First-principles data

crystal & space group & case & method & remark & result & lab value \\
\hline
KRbCr2O3 & R-3m, #166 & external pressure of 3 GPa & DFT-r2SCAN & - & density of states within about 0.2 eV of the Fermi energy 0.374 states/eV per atom; spin polarisation of the electronic states near the Fermi level 70.45 %; largest local spin magnetic moment μ_spin 2.561 μ_B & - \\
elpasolite K2LiScF6 & Fm-3m & at 6 GPa & DFT-PBE & doubtful & electron effective mass 6.39 m_0 & - \\
Sc12MnCoTe4 & P-62m, #189 & external pressure of 6 GPa & DFT-PBEsol & - & mean atomic volume 19.6 Å^3/atom & - \\
B2 ruthenium aluminide & Pm-3m, #221 & under biaxial strain of +1.5% in the (111) plane & PET-MAD-S 1.6 (machine-learned potential) & - & lowest optical phonon frequency at Γ (imaginary shown as negative) 295.5 cm-1 & - \\
ordered Ge0.75Si0.25O2 & Cmmm, #65 & - & DFT-r2SCAN & - & theoretical direct gap E_g,dir 2.985 eV & - \\
CuNiO2 & P-4m2, #115 & - & DFT-PBE & - & density of states within about 0.2 eV of the Fermi energy 0.614 states/eV per atom & - \\
TiPtS2Se2 & P3m1, #156 & - & rev-vdW-DF2 & - & calculated density 6.159 g/cc; mean nearest-neighbor separation 2.461 Å; cell length a 3.560 Å; lattice parameter c 11.42 Å; average Ti-site bond length (6 nearest neighbors) 2.514 Å & - \\
ZrSnO4 & P-3m1, #164 & under biaxial strain of -1.5% in the (0001) plane & PET-OMat-S+D3(BJ) (machine-learned potential) & - & mean atomic volume 13.6 Å^3/atom & - \\
In5GaTe4Se2 & - & atomically thin sheet, ε_biax = +2% in plane & DFT-PBE & - & conduction band minimum below the vacuum level 4.14 eV & - \\
Pd3Bi2O2 & R-3m & - & DFT-PBEsol & - & density of states within about 0.2 eV of the Fermi energy 0.558 states/eV per atom & - \\
CrMnAs2 & Pnnm, #58 & - & SevenNet-l3i5 (machine-learned potential) & - & mean atomic volume 16.3 Å^3/atom & - \\
ordered Ti0.5Zr0.5C & P4/mmm, #123 & - & DFT-PBE & - & mean atomic volume 11.7 Å^3/atom & - \\
InGaO3 & R3c, #161 & under biaxial strain of +3% in the (0001) plane & AM05 & - & mean atomic volume 11.6 Å^3/atom & unstrained InGaO3 (P63/mmc): volume 11.42 Å³/atom (diffraction) \\
BaSrHf2O6 & P4/mmm, #123 & external pressure of 3 GPa & DFT-r2SCAN & - & cell length a 4.112 Å; lattice parameter c 8.223 Å; calculated density 8.096 g/cc; mean nearest-neighbor separation 2.217 Å; shortest Hf nearest-neighbour distance 2.029 Å; longest Hf bond length in the first coordination shell 2.082 Å & - \\
ordered W0.25Mo0.75Te2 & Pmm2, #25 & - & rev-vdW-DF2 & - & cell length a 3.535 Å; unit cell dimension b 14.07 Å; lattice parameter c 6.123 Å; calculated density 8.136 g/cc; mean nearest-neighbor separation 2.732 Å; shortest Mo nearest-neighbour distance 2.731 Å & - \\
wurtzite AlP & P63mc & - & PBE+D4 & - & ε_∞ (isotropic average) 8.201 & AlP (F-43m): electronic permittivity 7.54 \\
zinc-blende SiGe & F-43m & - & RPBE & - & bulk elastic modulus 70 GPa & - \\
ordered PbTe0.5S0.5 & R-3m, #166 & - & PET-OMAD-S (machine-learned potential) & - & mean atomic volume 29.4 Å^3/atom & - \\
Al2InN3 & I4/mmm, #139 & - & PET-OMAD-S (machine-learned potential) & - & mean atomic volume 9.9 Å^3/atom & - \\
Cu4In3ScO8 & P2/m & - & revPBE & doubtful: it includes the strain energy of another functional's geometry & heat of formation -1.28 eV per atom & - \\
CaAgAs & P63/mmc, #194 & +3% [11-20] uniaxial strain & SevenNet-l3i5 (machine-learned potential) & - & E_strain 4.358 meV atom⁻¹; uniaxial tensile stress (negative in compression) 2.042 GPa & - \\
InGaAlAs3 & P3m1, #156 & [0001]–[11-20] shear strain: +3.6% & revPBE+D3(BJ) & - & theoretical energy band gap 0.25 eV & - \\
ordered Rb0.5Li0.5S & P3m1, #156 & - & DFT-r2SCAN & - & electron effective mass 0.72 m_0 & - \\
ordered Hf0.75Zr0.25O2 & P-42m, #111 & under biaxial strain of +0.5% in the (001) plane & DFT-PBEsol & - & theoretical direct gap E_g,dir 4.345 eV & - \\
BiRuO3 & R3c, #161 & [0001]–[1-100] shear strain: +6.75% & SevenNet-l3i5 (machine-learned potential) & - & E_strain 9.978 meV atom⁻¹; shear stress 3.653 GPa & - \\
Mo2SSe3 & - & sheet, +3.2% uniaxial strain along a shortest lattice vector, other dimensions held & DFT-PBE & - & E_strain 10.27 meV atom⁻¹; uniaxial stress (tension positive) 3.220 N/m & - \\
L10 NiFe & P4/mmm & +2% uniaxial strain along [001] & MACE-MPA-0 (machine-learned potential) & without LO-TO splitting & highest optical phonon frequency at Γ 247 cm-1 & - \\
AuAg9In2 & Cmmm & - & DFT-PBEsol & - & density of states within about 0.4 eV of the Fermi energy 0.290 states/eV per atom & - \\
La2MoSbSe2 & P-4m2, #115 & in the La2MoSbTe2 lattice & optB88-vdW & - & density of states within about 0.2 eV of the Fermi energy 0.946 states/eV per atom & - \\
SbTaS2Se2 & P-6m2, #187 & +0.5% [11-20] uniaxial strain & PBE+D3(BJ) & - & mean transverse strain ε_trans -0.125 % & - \\
CuGaO2 & Cmc21 & +1.5% biaxial strain in the (001) plane & r²SCAN+rVV10 & - & theoretical energy band gap 0.00 eV & unstrained CuGaO2 (phase not stated): optical gap 3.6 eV (direct absorption edge, at F and L points) \\
InGa2P2As & I-4m2, #119 & - & WC & - & theoretical direct gap E_g,dir 0.385 eV & - \\